Simulation summary

PBEsol gives gadolinium hexaboride in Pm-3m a net magnetic moment μ of 1.0 μB/atom.
PBE predicts that Ti2PtPdSi4 in Pm (-2% uniaxial strain along [010]) has a N(E) within ~0.2 eV of EF of 0.436 states/eV per atom, a total energy per atom referenced to zero strain of 1.178 meV per atom and an applied uniaxial stress (σ > 0 for tension) of -1.186 GPa.
PBEsol gives Nb6AlP in Pm-3 a heat of formation of -0.3 eV atom⁻¹.
SevenNet-0 (machine-learned potential) predicts that CdZnSc4O8 in F-43m has a softest optical mode frequency at q = 0 (negative if unstable) of 120.3 cm⁻¹.
PBEsol predicts that Sr2Mn2O5 in Pbam (ferromagnetic configuration) has an atomic volume of 12 Å³ per atom. Measurements on Sr2Mn2O5 (Pbam) find a volume of 12.58 Å³/atom (diffraction).
PET-OMAD-S (machine-learned potential) gives Zn2AsBr in R3m (uniaxial [11-20] strain of +1.5%) a total energy per atom referenced to zero strain of 1.191 meV per atom and an applied uniaxial stress (σ > 0 for tension) of 0.970 GPa.
HSE06@PBE predicts that Ca2SrP2O8 in R-3m (uniaxial [0001] strain of +2.4%) has a theoretical band-gap energy of 7.4 eV.
PBEsol gives titania in P3121 ((0001) in-plane biaxial strain of +1.2%) an atomic volume of 20 Å³ per atom. In the lab, unstrained TiO2 (P42/mnm) shows a volume of 10.39 Å³/atom (300 K, diffraction).
r2SCAN gives vanadium disulfide in P-3m1 a N(E) within ~0.2 eV of EF of 0.675 states/eV per atom and a ⟨vF⟩ of 3.426 10⁵ m/s.
PBEsol predicts that half-Heusler titanium cobalt antimonide in F-43m has a unit-cell parameter a of 5.817 Å, a ρ_calc of 7.711 g/cc, an average nearest-neighbour interatomic distance of 2.519 Å, a minimum distance from Ti to its nearest neighbors of 2.519 Å and a longest Ti–X distance (X = first-shell neighbor) of 2.519 Å. In the lab, it shows a = 5.883 Å (C1b half-Heusler, X-ray powder diffraction).
PBE+D3(BJ) predicts that Ta2WMoSe8 in P3m1 ((0001) in-plane biaxial strain of -3%) has an atomic volume of 20 Å³ per atom.
MACE-MPA-0 (machine-learned potential) predicts that V6PtPd in Pm-3 ((001) in-plane biaxial strain of +0.75%) has an atomic volume of 14 Å³ per atom.
PBE predicts that Pt2Ni2SiGe3 in Pm (+1% biaxial strain in the (001) plane) has a N(E) within ~0.2 eV of EF of 0.332 states/eV per atom.
PBE gives CoPd in R-3m (+2% strain along the [0001] axis, no transverse cell relaxation) a net magnetic moment μ of 1.1 μB/atom. As measured, unstrained CoPd (alloy, Fm-3m) has a saturation moment per atom of 1.165 μB (magnetic induction).
PBE gives Cd4SnSiO8 in F-43m (remark: doubtful) a hole effective mass (harmonic mean over directions) of 1.393 m₀.
PET-OMAD-S (machine-learned potential) predicts that Nb3AsP2 in Cm (Cm order with 50% unlike pairs) has an atomic volume of 16 Å³ per atom.
PW91 gives Cs2KLiCl4 in P4mm a theoretical band-gap energy of 4.1 eV.
PBE gives LiAlTi2O6 in Pmm2 a ρ_calc of 2.818 g/cc, a unit-cell parameter a of 3.215 Å, a b lattice parameter of 8.325 Å and a c-axis lattice parameter of 4.968 Å.
PBE+U gives Mg3Lu in Pm-3m a compression modulus of 41 GPa.
HSE06@PBE gives demicheleite-(Br) (bismuth sulfide bromide) in Pnma ((100) in-plane biaxial strain of -1.5%) a theoretical lowest direct bandgap of 2.814 eV. As measured, BiSBr (Pnma) has a smallest direct gap of 1.97 eV (nanostructure, diffuse reflectance).
PET-MAD-S 1.6+D3(BJ) (machine-learned potential) predicts that 2H-CuInO2 in P63/mmc (+1.6% biaxial strain in the (11-20) plane) has a total energy per atom referenced to zero strain of 5.813 meV per atom and an average in-plane stress (tensile positive) of 4.258 GPa.
PBE predicts that Ti3Zn in Pmm2 ((001) in-plane biaxial strain of -0.75%) has a N(E) within ~0.2 eV of EF of 1.089 states/eV per atom, a ⟨vF⟩ of 1.465 10⁵ m/s, a total energy per atom referenced to zero strain of 1.512 meV per atom and an average in-plane stress (tensile positive) of -1.426 GPa.
PBE+D3(BJ) gives γ-gallium(II) selenide in R3m (biaxially strained by +1.5% in the (0001) plane, cell otherwise fixed) (remark: without LO-TO splitting) a highest optical phonon frequency at Γ of 302 cm⁻¹. Experiment gives unstrained GaSe (γ, R3m) a highest zone-centre phonon of 307.4 cm⁻¹ (single crystal, 298 K, A1 mode, Raman scattering).
PET-OMAD-S (machine-learned potential) gives MoAg in Cmmm (+1% uniaxial strain along [001]) an atomic volume of 16 Å³ per atom.
HSE06 gives PbS in P63mc a theoretical band-gap energy of 0.6 eV. Measurements on PbS (Fm-3m) find a band gap of 0.4 eV (298 K).
rev-vdW-DF2 gives MoCrTe4 in P-6m2 (under +0.75% shear between [11-20] and [1-100]) a net magnetic moment μ of 0.3 μB/atom.
PBEsol predicts that Rh2Ni3Al10 in P4/mmm ((001) in-plane biaxial strain of +4.5%) has an atomic volume of 17 Å³ per atom.
PBEsol gives δ-molybdenum mononitride in P63mc (biaxially strained by +1.6% in the (0001) plane, cell otherwise fixed) a N(E) within ~0.4 eV of EF of 0.397 states/eV per atom, a total energy per atom referenced to zero strain of 11.58 meV per atom and an average in-plane stress (tensile positive) of 11.59 GPa.
rev-vdW-DF2 gives SnHfS2Se2 in P2/m (remark: without LO-TO splitting) a highest optical phonon frequency at Γ of 292 cm⁻¹.
Stillinger-Weber (force field) gives ordered Zn0.25Cd0.75S in P1 an atomic volume of 24 Å³ per atom.
rev-vdW-DF2 gives WMo3Se2Te6 in P3m1 (biaxially strained by +4.5% in the (0001) plane, cell otherwise fixed) an average nearest-neighbour interatomic distance of 2.709 Å, a minimum distance from Mo to its nearest neighbors of 2.613 Å and a longest Mo–X distance (X = first-shell neighbor) of 2.764 Å.
PBEsol gives InGa2P2As in P3m1 a Debye temperature from elastic constants of 337.9 K.